DFT results

According to GLLB-SC, SiO2 (P1, No. 1) (-1% uniaxial deformation along [100]) (remark: doubtful) has a reciprocal of the direction-averaged inverse hole effective mass of 5.648 m_0.

At the DFT-PBEsol level, brownmillerite-type Sr2In2O5 ((100)-plane biaxial strain: +1.6%, cell clamped out of plane) (remark: doubtful) shows a reciprocal of the direction-averaged inverse hole effective mass of 0.773 m_0.

At the DFT-r2SCAN level, MoCoIrGe (F-43m, No. 216) shows a bulk modulus of 268 GPa.

According to r2SCAN+D3(BJ), WMoSSe3 (Pm, No. 6) (+1.6% uniaxial deformation along [010]) has a reciprocal of the direction-averaged inverse hole effective mass of 0.816 m_0, an E_strain of 2.830 meV atom⁻¹ and a tension-positive uniaxial stress of 2.903 GPa.

At the DFT-r2SCAN level, MgTi2Ga (I-4m2) shows a ΔH_f of -0.10 eV atom⁻¹.

At the DFT-r2SCAN level, Pt6Cu8SnPb (P-1) (-1.5% biaxial strain in the (001) plane) shows a unit-cell edge length a of 4.609 Å, a unit-cell parameter b of 7.082 Å, a lattice parameter c of 7.384 Å, a mass per unit volume of 14.70 g/cm3, an average nearest-neighbour interatomic distance of 2.606 Å and a shortest Pt–neighbor distance in the first coordination shell of 2.550 Å.

According to DFT (LDA), NbNi2Al3 (P4/mmm, No. 123) has an average volume per atom of 12.9 Å3/atom.

At the AM05 level, RbMgCuTe2 (I-4m2) (remark: without LO-TO splitting) shows a highest optical phonon frequency at Γ of 287 cm^-1.

According to SevenNet-l3i5 (machine-learned potential), BaPbIn4O8 (Pm, No. 6) has a G_VRH of 13.90 GPa, a Hill Young's modulus E_H of 37.50 GPa, a Poisson's ratio (Hill) of 0.349, a longitudinal sound speed in the polycrystalline material of 3.293 km/s, an aggregate shear-wave velocity V_S of 1.586 km/s and a θ_D from elastic constants of 195.6 K.

According to DFT-HSE06, MgTe (Fm-3m) (+1% uniaxial strain along [001], other dimensions held) has a theoretical lowest direct bandgap of 2.973 eV, a median optical transition energy of 5.134 eV, an E_strain of 0.742 meV atom⁻¹ and a tension-positive uniaxial stress of 0.913 GPa. As measured, unstrained MgTe (zincblende, F-43m) has a band gap of 3.4 eV (direct, low temperature).

According to DFT-HSE06, perovskite CdTiO3 (Pnma, No. 62) has a theoretical band gap E_g of 3.70 eV. Measurements on it find a band gap of 2.8 eV (powder, diffuse reflectance).

According to SevenNet-0 (machine-learned potential), CaCoNiSi2 (Imma) has an aggregate shear-wave velocity V_S of 3.010 km/s and a θ_D from elastic constants of 405.7 K.

At the r2SCAN+rVV10 level, HfNbPtS6 (P3m1, No. 156) (under biaxial strain of -3% in the (0001) plane) shows a density of electronic states g(E) within roughly 0.2 eV on either side of the Fermi level of 0.253 states/eV per atom.

At the DFT-PBEsol level, ScAgSe2 (P-3m1, No. 164) (under biaxial strain of +1.5% in the (10-10) plane) shows a reciprocal of the direction-averaged inverse hole effective mass of 0.239 m_0, an E_strain of 3.161 meV atom⁻¹ and a direction-averaged in-plane stress σ_ip (positive for tension) of 1.692 GPa.

According to MS-B86bl, MgHg3S2Se2 (R3m, No. 160) has a reflectivity R(λ = 589 nm) of 25.75 %, a refractive index at a wavelength of 589 nm of 2.897, a k (589 nm) of 0.649, a refractive index at a wavelength of 193 nm of 2.314 and a k (193 nm) of 1.549.

According to DFT (LDA), Cs2InBiI6 (R3, No. 146) (remark: doubtful) has a m_e* of 0.09 m_0.

According to r2SCAN+D3(BJ), C10F4N4S4 (P21/c) has an average volume per atom of 14.2 Å3/atom.

According to PBEsol+DMFT, AgAuNiBi (P3m1, No. 156) has a largest lasting magnetic moment of any d shell in the paramagnetic regime of 0.110 μ_B, an instantaneous d-shell moment (maximum over sites) of 0.964 μ_B and a ratio of the quasiparticle effective mass to the band mass of 1.322.

According to DFT-PBEsol, Cr3Fe2Pt (P3m1, No. 156) has an average volume per atom of 11.6 Å3/atom.

According to DFT-HSE06, W2TiMoTe8 (P3m1, No. 156) (remark: doubtful: it includes the strain energy of another functional's geometry) has a ΔH_f of -0.31 eV atom⁻¹.

According to GW (G0W0 from HSE06), CaBi2GeO6 (R3, No. 146) has a theoretical band gap E_g of 4.45 eV.

According to mTASK, Ba2TlNbO6 (R-3, No. 148) has a theoretical band gap E_g of 2.86 eV.

According to DFT-PBEsol, C-type Y2O3 has a m_e* of 0.52 m_0.

At the DFT-PBEsol level, In2GaN3 (Immm) shows a lowest optical phonon frequency at Γ (imaginary shown as negative) of -148.2 cm^-1.